{"formula": "AgTlI2", "sg": "I4/mcm", "xc": "hybrid DFT (HSE06)", "lattice constant a [angstrom]": 8.487, "unit cell dimension c [angstrom]": 7.817, "mass density [g/cm³]": 6.678, "average distance from each atom to its closest neighbor [angstrom]": 3.090, "closest atom–atom distance [angstrom]": 2.892, "experimental value": "a = 8.34, c = 7.66 Å (tetragonal, powder)"}
{"formula": "rhombohedral double perovskite Ba2BiTaO6", "case": "Na-on-Ba substitution, 1 out of 6", "xc": "DFT (r2SCAN)", "lattice constant a [angstrom]": 6.024, "unit cell dimension c [angstrom]": 14.66, "average distance from the dopant site to its 3 nearest neighbors [angstrom]": 2.511, "ΔV/V (per-atom volumes) [%]": -2.881}
{"formula": "AgHg2InTe4", "sg": "I-42m", "case": "Al-on-Hg substitution, 1 out of 8", "xc": "DFT (r2SCAN)", "lattice constant a [angstrom]": 6.596, "unit cell dimension c [angstrom]": 12.78, "average distance from the dopant site to its 4 nearest neighbors [angstrom]": 2.658, "ΔV/V (per-atom volumes) [%]": -0.374}
{"formula": "CuSnSb", "sg": "F-43m", "case": "Cd substituting for Cu, 1 in 8", "xc": "DFT (r2SCAN)", "lattice constant a [angstrom]": 6.596, "average distance from the dopant site to its 8 nearest neighbors [angstrom]": 3.024, "ΔV/V (per-atom volumes) [%]": 3.803}
{"formula": "Bi2Ge3O9", "sg": "P63/m", "case": "Zn-on-Bi substitution, 1 out of 4", "xc": "DFT (r2SCAN)", "lattice constant a [angstrom]": 6.929, "unit cell dimension c [angstrom]": 10.04, "average distance from the dopant site to its 3 nearest neighbors [angstrom]": 1.917, "ΔV/V (per-atom volumes) [%]": -0.719}
{"formula": "Cs2RbFeF6", "sg": "Fm-3m", "case": "Cd-on-Fe substitution, 1 out of 4", "xc": "DFT (PBEsol)", "lattice constant a [angstrom]": 9.274, "average distance from the dopant site to its 6 nearest neighbors [angstrom]": 2.221, "ΔV/V (per-atom volumes) [%]": 2.938}
{"formula": "InN", "sg": "F-43m", "case": "Zr substituting for In, 6.25% Zr", "xc": "DFT (r2SCAN)", "lattice constant a [angstrom]": 5.007, "average distance from the dopant site to its 4 nearest neighbors [angstrom]": 2.086, "ΔV/V (per-atom volumes) [%]": 0.457}
{"formula": "NbMoSe3Te", "sg": "Imm2", "xc": "r2SCAN+D3(BJ)", "lattice constant a [angstrom]": 3.438, "unit-cell edge length b [angstrom]": 26.46, "unit cell dimension c [angstrom]": 5.952, "mass density [g/cm³]": 6.789, "average distance from each atom to its closest neighbor [angstrom]": 2.591, "average bond length from Nb to its 6 closest atoms [angstrom]": 2.592}
{"formula": "In2Te5(I)", "xc": "r2SCAN+D3(BJ)", "lattice constant a [angstrom]": 4.344, "unit-cell edge length b [angstrom]": 16.65, "unit cell dimension c [angstrom]": 13.65, "conventional unit-cell parameter β [degrees]": 91.32, "experimental value": "a = 4.39, b = 16.39, c = 13.52 Å (on the paper's own axes)"}
{"formula": "YSc4In3N8", "sg": "C2/m", "case": "O-on-N substitution (next to 2 In, 2 Sc and 2 Y), 1 out of 16", "xc": "DFT (r2SCAN)", "lattice constant a [angstrom]": 21.42, "unit-cell edge length b [angstrom]": 3.255, "unit cell dimension c [angstrom]": 5.657, "average distance from the dopant site to its 6 nearest neighbors [angstrom]": 2.373, "ΔV/V (per-atom volumes) [%]": -0.014}
{"formula": "β-Nb2C", "case": "B-on-C substitution (site 1 of 2), B doping level: 16.7%", "xc": "DFT (r2SCAN)", "lattice constant a [angstrom]": 5.452, "unit cell dimension c [angstrom]": 4.977, "average distance from the dopant site to its 6 nearest neighbors [angstrom]": 2.258, "ΔV/V (per-atom volumes) [%]": 1.375}
{"formula": "BaSr2Mg", "sg": "P4mm", "xc": "DFT (r2SCAN)", "lattice constant a [angstrom]": 4.260, "unit cell dimension c [angstrom]": 10.86, "mass density [g/cm³]": 2.837, "average distance from each atom to its closest neighbor [angstrom]": 3.820, "average bond length from Mg to its 8 closest atoms [angstrom]": 3.698}
{"formula": "Rb2AgCoCl6", "sg": "Fm-3m", "xc": "DFT (r2SCAN)", "lattice constant a [angstrom]": 9.896}
{"formula": "In5Ga3P5Sb3", "sg": "P1", "xc": "DFT (r2SCAN)", "lattice constant a [angstrom]": 4.217, "unit-cell edge length b [angstrom]": 7.312, "unit cell dimension c [angstrom]": 14.52}
{"formula": "RbIn5S8", "sg": "C2/m", "case": "As substituting for S (site 4 of 4), 1 in 16", "xc": "DFT (r2SCAN)", "lattice constant a [angstrom]": 19.30, "unit-cell edge length b [angstrom]": 3.903, "unit cell dimension c [angstrom]": 9.269, "average distance from the dopant site to its 3 nearest neighbors [angstrom]": 2.728, "ΔV/V (per-atom volumes) [%]": 0.983}
{"formula": "In2Al2AsSb3", "sg": "C2", "case": "Pb-on-In substitution, 1 out of 8", "xc": "DFT (r2SCAN)", "lattice constant a [angstrom]": 8.806, "unit-cell edge length b [angstrom]": 12.56, "unit cell dimension c [angstrom]": 6.256, "average distance from the dopant site to its 4 nearest neighbors [angstrom]": 2.917, "ΔV/V (per-atom volumes) [%]": 1.274}